DFT results

VSb₂S₆ in R3 by r²SCAN+rVV10 → computed band gap E_g 0.00 eV
Ba₂TlNbO₆ in R3̄, under uniaxial strain of +0.8% in the [0001] direction by HSE06 (remark: doubtful) → hole effective mass m_h* harmonically averaged over directions 0.674 m₀
In₃Al₂Sb₂As₃ in Imm2, +1% equibiaxial strain in (010) by N12 → atomic volume 28.5 Å³/atom
GaS (gallium(II) sulfide) in R3̄m, under uniaxial strain of +2.4% in the [112̄0] direction by HSE06+D3 → atomic volume 22.1 Å³/atom [lab value: unstrained GaS (P63/mmc): volume 21.57 Å³/atom (diffraction)]
SnCdSeTe in Pmmm, external pressure of 2 GPa by PBEsol → reflectance at 589 nm 53.43 %, real refractive index (589 nm) 3.359, 589 nm extinction coefficient 3.138, real refractive index (193 nm) 1.450, 193 nm extinction coefficient 1.882
ZrMo₂O₈ (zirconium molybdate) in P3̄m1, under uniaxial strain of +1% in the [11̄00] direction by rev-vdW-DF2 (remark: doubtful) → hole effective mass m_h* harmonically averaged over directions 2.957 m₀
Sc₂Ta₂BC₂ in P1, keeping the Sc₂Mo₂BC₂ lattice by vdW-DF-cx → mean density of states in a window of roughly ±0.4 eV centred on E_F 0.468 states/eV per atom
LiFeO3 in R-3 by PBEsol → atomic volume 9.2 Å³/atom
ZrIrAl in P6̄2m by PET-MAD-S 1.6 (machine-learned potential) → atomic volume 17.3 Å³/atom
UReB₃ in P6₃/mmc, under uniaxial strain of +1.6% in the [112̄0] direction by PBEsol → lowest optical phonon frequency at Γ (imaginary shown as negative) 122.9 cm⁻¹
Cs₃NaAu₂Sb₂ in Pm by v2-sregTM → electron band mass 0.52 m₀
NiRhPdGa in F4̄3m, -2% equibiaxial strain in (001) by PBEsol+SOC → mean density of states in a window of roughly ±0.2 eV centred on E_F 1.144 states/eV per atom, largest local spin magnetic moment μ_spin 0.526 Bohr magnetons, maximum on-site orbital magnetic moment (absolute value) 0.075 Bohr magnetons
MnCo₂Pt₉ in P4/mmm by PET-OMat-S (machine-learned potential) → E_f -0.16 eV atom⁻¹
GaAl₄N₅ in Imm2 by PET-OMAD-S (machine-learned potential) (remark: without LO-TO splitting) → highest-frequency Γ mode without LO–TO splitting 769 cm⁻¹
CrCu₂ in I4/mmm by r2SCAN (remark: not the ground state; doubtful) → Debye temperature Θ_D from the average sound velocity 369.4 K
C₁₆H₃₀Si₂ in P1̄, external pressure of 0.5 GPa by r²SCAN+D3(BJ) → lowest optical phonon frequency at Γ (imaginary shown as negative) 56.40 cm⁻¹
Pb₃Sn₂Se₅ in I4/mmm, +0.5% equibiaxial strain in (001) by HSE06 → computed band gap E_g 0.18 eV
NiAs-type magnesium telluride in P6₃/mmc by HSE06+D3 → atomic volume 25.5 Å³/atom [lab value: MgTe (P63mc): volume 33.00 Å³/atom (diffraction)]
Cs₂CuRhF₆ in Fm3̄m by PBEsol → lowest optical phonon frequency at Γ (imaginary shown as negative) 78.01 cm⁻¹, strong-absorption onset (α = 10 μm⁻¹) 0.996 eV, reflectance at 589 nm 57.46 %, real refractive index (589 nm) 0.312
Ba₂Pd₃O₅ in Cmmm, external pressure of 15 GPa by OFR2 → mean density of states in a window of roughly ±0.2 eV centred on E_F 0.552 states/eV per atom
V₄Se₇S in P3m1, spin polarization neglected by rSCAN (remark: doubtful: it includes the strain energy of another functional's geometry) → relative energy vs. FM start 142.7 meV per V atom
LuBr₃ (lutetium(III) bromide) in P6₃/m by r2SCAN → single-crystal elastic constant C33 90.14 GPa, single-crystal elastic constant C44 8.18 GPa, Poisson's ratio (Voigt–Reuss–Hill average) 0.195, polycrystalline longitudinal sound velocity 2.099 km s⁻¹, transverse acoustic velocity v_T in polycrystalline form 1.292 km s⁻¹, Debye temperature Θ_D from the average sound velocity 130.0 K
lithium niobate-type magnesium metatitanate, under uniaxial strain of +1.5% in the [11̄00] direction by HSE06 → lattice parameter along the a axis 5.110 angstrom, lattice parameter c 13.66 angstrom, ρ 3.916 g/cm³, average nearest-neighbor distance 1.882 angstrom, distance from magnesium to the closest atom in its first coordination shell 2.042 angstrom, longest Mg–X distance (X = first-shell neighbor) 2.159 angstrom [lab value: MgTiO3 (LiNbO3-type, R3c): a = 5.077, c = 13.716 Å (quenched from 21 GPa and 1600 °C, measured at ambient pressure, powder X-ray diffraction); unstrained MgTiO3 (geikielite, ilmenite type, R-3): density 3.896 g/cm³ (299 K, X-ray diffraction)]
MgNSe₃ in R3̄ by r²SCAN+D3(BJ) → E_f -0.10 eV atom⁻¹
WFePt₆ in P4/mmm by PBEsol → E_f -0.22 eV atom⁻¹
Ba₄Al₂Ge₂AsP in Pm by r2SCAN (remark: doubtful) → reflectance at 589 nm 39.92 %, real refractive index (589 nm) 3.752, 589 nm extinction coefficient 1.549, real refractive index (193 nm) 1.270
InBiV₂O₈ in I4̄ by PBEsol → hole effective mass m_h* harmonically averaged over directions 2.395 m₀
VZrCN in R3m, under uniaxial strain of +1% in the [0001] direction by PBEsol → atomic volume 10.4 Å³/atom
Ta3VIr2 in Fmm2 by HSE06 → E_f -0.44 eV atom⁻¹
Sr₂AgAuO₄ in C2/m by MS2 (remark: doubtful: it includes the strain energy of another functional's geometry) → E_f -1.50 eV atom⁻¹
Ta₄Co₃Ir₃Al₆ in Fmm2, Fmm2 chemical order, 50% hetero-pairs by r2SCAN → ρ 11.69 g/cm³, average nearest-neighbor distance 2.672 angstrom, lattice parameter along the a axis 7.625 angstrom, cell parameter along the b axis 7.729 angstrom, lattice parameter c 15.81 angstrom
double perovskite Ba₂MgMoO₆ by PET-OMat-S+D3(BJ) (machine-learned potential) → atomic volume 13.4 Å³/atom